Q: What does optB86b-vdW give for cubic dysprosium arsenide (DyAs) (No. 225)?
A: The unit-cell edge length a is 5.769 Å.
Experiment gives it a = 5.78 Å (NaCl type).

Task: estimate the rev-vdW-DF2 result for CsCl-type ZnTm.
Answer: elastic stiffness constant C33 98.0 GPa, elastic stiffness constant C44 48.1 GPa and elastic stiffness constant C66 48.1 GPa
In experiments on it, the C44 is 52.2 GPa (300 K).

Task: estimate the GGA-PBE result for rock-salt sodium bromide (No. 225).
Answer: high-frequency relative permittivity 2.83
Experimentally, it has an electronic permittivity of 2.6 (table mostly at 300 K).

Task: estimate the PET-OMat, Reuss's bound at 300 K, on a structure that the potential relaxed and DFT didn't result for cubic samarium monosulfide (SmS) (No. 225).
Answer: bulk modulus B 85 GPa
When it is measured, the bulk modulus is 47 GPa (cubic).

Q: What does r2SCAN meta-GGA give for monoclinic Rb₂Zn₃Se₄O₁₂ (No. 14)?
A: The computed smallest direct gap is 4.60 eV.

Task: estimate the optB86b-vdW result for C15 ZrZn2 (Fd-3m).
Answer: unit-cell edge length a 7.335 Å
In experiments on ZrZn2 (Fd-3m), a = 7.396 Å (C15 Cu2Mg type).

Task: estimate the B3LYP result for rhombohedral silver orthoperiodate (Ag₅IO₆) (No. 167) (on the r2SCAN structure).
Answer: computed band gap 1.47 eV
As measured, it has a band gap of 1.4 eV (optical).

Task: estimate the revPBE result for Sr-åkermanite (strontium magnesium disilicate).
Answer: unit-cell edge length a 8.155 Å and cell parameter along the c axis 5.277 Å
Experimentally, it has a = 8.01, c = 5.164 Å (powder X-ray diffraction).

Q: What does r2SCAN+D4 give for wurtzite cadmium selenide?
A: The elastic stiffness constant C33 is 83.1 GPa, the elastic stiffness constant C44 is 12.5 GPa and the elastic stiffness constant C66 is 13.9 GPa.
Measurements on CdSe (P63mc) find a C33 of 81.7 GPa (hexagonal, 298 K, ultrasound), a C44 of 13.2 GPa (at room temperature, on a single crystal) and a C66 of 14.5 GPa (wurtzite).

Task: estimate the r2SCAN+D4 result for gallium nitride (GaN).
Answer: unit-cell edge length a 3.173 Å and cell parameter along the c axis 5.166 Å
In the lab, it shows a = 3.19, c = 5.189 Å.

Q: What does HSE06 with spin-orbit coupling give for K3Ta2AsS11 (Cc) (on the r2SCAN structure)?
A: The computed smallest direct gap is 2.83 eV.
Experiment gives it an optical gap of 2.21 eV (powder, electronic absorption spectroscopy).

Task: estimate the HSE06+D3 result for tarapacaite (potassium chromate).
Answer: low-frequency dielectric constant 6.9
Experimentally, it has a static permittivity of 7.3 (298 K, at 60 MHz).

Q: What does AM05 give for Na2IrO3 (C2/m) (remark: without LO-TO splitting)?
A: The maximum zone-center phonon frequency (no LO-TO splitting) is 542 1/cm.

Task: estimate the PBE+D3 result for monoclinic VAlTe₂O₈ (No. 14).
Answer: formation energy from the elements -1.84 eV per atom

Task: estimate the GGA-PBEsol result for monoclinic dicopper tin trisulfide (Cu₂SnS₃) (No. 9) (remark: without LO-TO splitting).
Answer: maximum zone-center phonon frequency (no LO-TO splitting) 347 1/cm

Q: What does revPBE+D3 give for orthorhombic Zn₂Ca (No. 74)?
A: The unit-cell edge length a is 4.496 Å, the unit-cell edge length b is 7.176 Å and the cell parameter along the c axis is 7.357 Å.
As measured, Zn2Ca (Imma) has a = 4.591, b = 7.337, c = 7.667 Å (on the paper's own axes).